Compound; Symmetry; Case; Theory; Remark; net magnetic moment μ [μ_B/atom]; observed
La₂VCrO₆; P4/mmm; -; GGA-PBE; -; 0.5; -
Na₂Mn₂AsSb; P4mm; [110] axis strained by +2.4%, remaining dimensions unchanged; GGA-PBEsol; -; 0.0; -
KNiP₃O₉; R3; biaxially strained by -0.75% in the (112̄0) plane; GGA-PBE; -; 0.1; -
CoTi2O4; Fd-3m; -; DFT-LDA; -; 0.2; -
AgMnSi₃O₈; Pc; -; r²SCAN; -; 0.3; -
Co₃Pd; C2/m; biaxially strained by -1.5% in the (001) plane; GGA-PBEsol; -; 1.4; -
MoHf₂C₃; P6₃mc; -; r²SCAN; -; 0.2; -
Mn₂AlO₄; Imma; -; GGA-PBE; -; 0.0; -
PdNi; P6̄m2; (101̄0) biaxial strain, ε∥ = +2.25%, ε⊥ = 0; AM05; -; 0.6; -
1144-type RbCaFe₄As₄; P4/mmm; -; GGA-PBE; -; 0.0; -
TmCuAs2; P4/nmm; -; GGA-PBE; not the ground state; 0.4; -
PdNi₃; Cmmm; -; r²SCAN; -; 0.7; Ni0.75Pd0.25 (alloy, Fm-3m): saturation moment per atom 0.59 μB
Ag14Fe2O9; P-3; -; PBE+U; -; 0.0; -
Re₂CoGa; Fm3̄m; at the lattice parameters of Fe₂CoGa; GGA-PBE; -; 0.2; -
PdCo; P6̄m2; -; GGA-PBEsol; -; 1.1; PdCo (alloy, Fm-3m): saturation moment per atom 1.165 μB (magnetic induction)
Hf₃VSSe₇; -; sheet; BLYP; -; 0.1; -
CoNi; R3̄m; -; GGA-PBEsol; -; 1.1; CoNi (Fm-3m): saturation moment per atom 1.2 μB (extrapolated to 0 K and infinite field, magnetic induction)
CuNi; P-6m2; at 2.5 GPa; r²SCAN; doubtful; 0.2; -
K3NiO3; C2/m; -; r²SCAN; -; 0.0; -
CoCuAl₂; P4/mmm; uniaxial strain ε = +3% along [001]; GGA-PBE; -; 0.1; -
RbYCr₂O₆; P4/mmm; [100] axis strained by -3.6%, remaining dimensions unchanged; HSEsol; -; 0.4; -
Co₅Ge₂Si₃; C2/m; (001) biaxial strain, ε∥ = +1.5%, ε⊥ = 0; GGA-PBEsol; -; 0.2; -
KNiF₃; I4/mcm; -; PBEsol+U; not the ground state; 0.4; -
Li₂VO₃; Cc; opposite spins on successive (100) layers; r²SCAN; -; 0.0; -
CdNi3O4; C2/m; +0.75% shear strain between [100] and [001]; GGA-PBE; -; 0.0; -
Co₃Fe; Pm3̄m; -; DFT-LDA; -; 1.6; -
Ni₂InSb₃O₈; Ama2; -; PBE+U; -; 0.0; -
Mn₄Se₃Te; Pmm2; [100] axis strained by -3.6%, remaining dimensions unchanged; DFT-LDA; -; 0.0; -
Ba₂LaRuS₆; R3̄; P = 1.5 GPa; GGA-PBE; -; 0.3; -
rhombohedral BiFeO₃; -; P = 2.5 GPa; r²SCAN; -; 0.0; BiFeO3 (perovskite): saturation moment per atom 0.01 μB (in a saturating field, 5 K, weak ferromagnetism of canted antiferromagnet, epitaxial film, SQUID magnetometry)
Co₂₂CdB₆; Fm3̄m; -; GGA-PBE; -; 0.9; -
TiAlSb₂; P4̄m2; -; WC; -; 0.2; -